Simulation summary

r2SCAN+U+rVV10 gives CuO [P21/c] a mean atomic volume of 10.2 Å^3/atom. Experiment gives CuO (C2/c) a volume of 10.13 Å³/atom (diffraction). r2SCAN+rVV10 predicts that C15 PrOs₂ (1 0 0) has a surface energy γ of 2.09 J m-2.